Simulation summary

compound; symmetry; system; theory; remark; result; lab value
LaPt4Al3; R-3m, rhombohedral; -; HSE; without LO-TO splitting; highest optical phonon frequency at Γ 361 cm^-1; -
RbIO3; Pmn21, orthorhombic; -; HSE; -; calculated VBM–CBM gap 3.35 eV; RbIO3 (R3m): band gap = 4.0 eV (powder)
ZrAuGa; F-43m; -; LDA; -; hole effective mass mh* harmonically averaged over directions 0.270 m_0; -
Ag2Ga2S3Te; P3m1, trigonal; at 1 GPa; rVV10; without LO-TO splitting; highest optical phonon frequency at Γ 238 cm^-1; -
CaFe2Al3; P4/mmm, tetragonal; +2.25% shear strain between [110] and [001]; HSE; without LO-TO splitting; highest optical phonon frequency at Γ 347 cm^-1; -
MgNb2O6; Amm2, orthorhombic; -; GGA-PBEsol; doubtful; hole effective mass mh* harmonically averaged over directions 2.557 m_0; -
VFe3; Pm-3m, cubic; +1% uniaxial strain along [111]; CHGNet 0.3.0 (machine-learned potential); -; average volume per atom 11.2 Å^3/atom; -
Al2Te2BrI; Cm, monoclinic; -; optPBE-vdW; -; calculated VBM–CBM gap 1.78 eV; -
HfTiSi; I4/mmm, tetragonal; -; r²SCAN; -; formation energy from the elements -0.76 eV/atom; -
LiHfNO; Pmmn, orthorhombic; -; SCAN+rVV10; -; me* 0.58 m_0; -
In4N3As; P3m1, trigonal; -3.6% uniaxial strain along [0001]; r²SCAN; -; "unit-cell edge length a 3.730 Å; c lattice constant 11.95 Å; density 6.647 g cm⁻³; ⟨dNN⟩ 2.206 Å; mean lateral strain ε_lat 1.113 %"; -
LaPd2Ga; R-3m, rhombohedral; -; HSE; -; bulk modulus 88 GPa; -